Simulation summary

With r²SCAN, we obtain for V5Te4 [C2/m] a highest magnetic moment on any atom of 2.29 μB, a saturation magnetization of 0.17 T and an abs((N_↑ − N_↓)/(N_↑ + N_↓)) at EF of 44 %.

With PBEsol, we obtain for Sr3CaTi4O12 [Pm] a density of 4.90 g/cc and an energy relative to competing phases of 9 meV/atom.

Calculations on RbCu2VS4 [Ama2] with HSE06 yield a calculated electronic band gap of 2.15 eV. Experimentally, it has a band gap of 1.45 eV (optical measurement).

With r²SCAN, we obtain for ScZr2N3 [P-3m1] an E_form of -2.04 eV atom⁻¹.

Calculations on ErPbH [P4/nmm] with HSE06 (remark: 4f levels left out) yield a calculated electronic band gap of 0.00 eV.

Calculations on EuAgF4 [I41/amd] with r²SCAN (remark: the magnetic order is undecided) yield a highest magnetic moment on any atom of 6.03 μB, a saturation magnetization of 0.79 T and a min(E_non-FM) − EFM of 1 meV per magnetic atom.

With r2SCAN+rVV10, we obtain for CrWTe4 [P-6m2] a mean atomic volume of 26.4 Å3/atom.

Calculations on Ba2MgFe2B2P4O18 [P1] with r2SCAN+U yield a net magnetic moment μ of 0.00 μB per atom.

With OFR2, we obtain for Ni3Zn [I4/mmm] a highest magnetic moment on any atom of 0.56 μB, a saturation magnetization of 0.34 T, an abs((N_↑ − N_↓)/(N_↑ + N_↓)) at EF of 69 % and a min(E_non-FM) − EFM of 18 meV per magnetic atom.

With r²SCAN, we obtain for Ge3Si [P-4m2] a net magnetic moment μ of 0.00 μB per atom.

With r²SCAN, we obtain for KBaBr3 [R-3] a net magnetic moment μ of 0.00 μB per atom.

Calculations on Co10Ge3O16 [R-3m] with HSE06 yield a highest magnetic moment on any atom of 2.64 μB, a saturation magnetization of 0.00 T and a min(E_non-FM) − EFM of -29 meV per magnetic atom.

Calculations on Ba2Mg3H10 [C2/m] with HSE06 yield a calculated electronic band gap of 4.04 eV.

Calculations on GaAlSb2 [R3m] with HSEsol yield a mean atomic volume of 28.4 Å3/atom.

Calculations on the (10-3) surface of ZnNi9O10 [P-1] with r2SCAN+U yield an E_surf of 1.10 J m-2.

With r²SCAN, we obtain for Fe7Co4Ga [P-1] a highest magnetic moment on any atom of 2.94 μB, a saturation magnetization of 2.20 T, an abs((N_↑ − N_↓)/(N_↑ + N_↓)) at EF of 32 % and a min(E_non-FM) − EFM of 120 meV per magnetic atom.